Simulation summary

Te in Im-3m by PBE => cell volume per atom 28.6 Å^3/atom; vs measured: Te (P3221): volume = 33.77 Å³/atom (diffraction)
Cs2 Hg1 Te2 in C2/m by PBE => formation energy from the elements -0.80 eV atom⁻¹
caesium manganese chloride in R-3m by PBE => ρ 3.38 g/cm3, energy above the convex hull of competing phases 7 meV/atom, cohesive energy 3.32 eV atom⁻¹; vs measured: density = 3.49 g/cm³ (CsMnCl3 I (rhombohedral, 9-layer), X-ray density)
La7 Pt3 in P6_3mc by r²SCAN => cell volume per atom 30.7 Å^3/atom
MoMnP in Pnma by r²SCAN => ρ 6.96 g/cm3, energy above the convex hull of competing phases 51 meV/atom, cohesive energy 4.54 eV atom⁻¹, DOS at the Fermi level 0.52 per eV per atom
Li5 Nd2 Sb6 Zn3 in R3m by r²SCAN => cell volume per atom 24.3 Å^3/atom
Rb3ZnCl5 in Fm-3m by HSE06 => computed E_g^dir 5.36 eV
Ga2 Si1 Te1 in I-42d by PBE => ρ 4.59 g/cm3, energy above the convex hull of competing phases 35 meV/atom, cohesive energy 3.21 eV atom⁻¹
Mn2 Mo1 O4 in P4_122 by r2SCAN+U => cell volume per atom 12.3 Å^3/atom
Li3 Nb3 Ni2 O12 in R3 by r²SCAN => formation energy from the elements -2.27 eV atom⁻¹
O12 Pb2 Th5 in I4/mmm by PBEsol => cell volume per atom 15.5 Å^3/atom
CoNbF6 in P-1 by r2SCAN+U => computed band gap 0.75 eV
Au1 Ga1 O2 in R-3m by HSE06 => formation energy from the elements -1.19 eV atom⁻¹
ScMgNi2H6 in Amm2 by r²SCAN => ρ 4.11 g/cm3, energy above the convex hull of competing phases 40 meV/atom, cohesive energy 3.24 eV atom⁻¹, DOS at the Fermi level 0.15 per eV per atom
scheelite-type lead molybdenum oxide by r2SCAN+rVV10 => formation energy from the elements -2.00 eV atom⁻¹; vs measured: formation enthalpy = -1051.9 kJ/mol (wulfenite, 298.15 K)
SrAg4Sb2 in R-3m by r²SCAN => cell volume per atom 23.5 Å^3/atom; vs measured: volume = 23.19 Å³/atom (295 K, diffraction)
B2 Be2 Ca1 O6 in C2 by a learned potential, on a structure that the potential relaxed and DFT didn't => equilibrium volume V_0 from ML force field relaxation only (no DFT relaxation) 8.40 Å^3/atom, ΔE_f with both energy and relaxation from an ML potential instead of DFT -2.969 eV atom⁻¹, ΔE_MLIP vs. competing phases (MLIP-relaxed, not DFT-relaxed) 129 meV/atom
Au4 Cu5 O11 in C2 by r²SCAN => ρ 8.33 g/cm3, cohesive energy 3.63 eV atom⁻¹
La1 Na1 O6 Si2 in C2/c by r²SCAN => magnetic moment per atom 0.00 μB per atom
CaGeP2 in I-42d by HSE06 => cell volume per atom 23.1 Å^3/atom
Al1 Li1 O6 Pt2 in C2/m by r2SCAN+rVV10 => bulk modulus B_0 83 GPa
Ba1 Li1 Sb1 in P-62m by HSEsol => magnetic moment per atom 0.00 μB per atom
PaTi2Si2C in P4/mmm by r²SCAN => ρ 6.96 g/cm3, energy above the convex hull of competing phases 29 meV/atom, cohesive energy 6.20 eV atom⁻¹, DOS at the Fermi level 0.83 per eV per atom
triiron tetraoxide in Pmma by PBE+U => cell volume per atom 11.4 Å^3/atom; vs measured: Fe3O4 (Fd-3m): volume = 10.57 Å³/atom (293 K, diffraction)
Ca3 Lu4 O11 Sr2 in C2/m by r²SCAN => computed band gap 3.87 eV
N3 Na1 O1 P2 in P1 by HSE06 => cell volume per atom 11.8 Å^3/atom
Cl8 S5 Sb1 Sc5 in Pm by r2SCAN+rVV10 => formation energy from the elements -2.05 eV atom⁻¹
Fe2 Ni3 Th1 in P6/mmm by r²SCAN => largest atom-resolved magnetic moment 2.85 μB, μ_0M_s 0.88 T, absolute spin polarisation at the Fermi level 51 %, energy of the lowest non-ferromagnetic order relative to the ferromagnetic state 47 meV per magnetic atom
F6 Fe2 He1 in Fm-3m by r2SCAN+U => cell volume per atom 12.8 Å^3/atom
BaLa2ZnS5 in I4/mcm by PBE => cell volume per atom 24.5 Å^3/atom; vs measured: volume = 24.20 Å³/atom (diffraction)
CrRhO3 in R3c by r2SCAN+rVV10 => largest atom-resolved magnetic moment 2.38 μB, μ_0M_s 0.70 T, energy of the lowest non-ferromagnetic order relative to the ferromagnetic state 5.1 meV per magnetic atom
LiNi2FeO4 in I4/mmm by r2SCAN+rVV10 => formation energy from the elements -1.58 eV atom⁻¹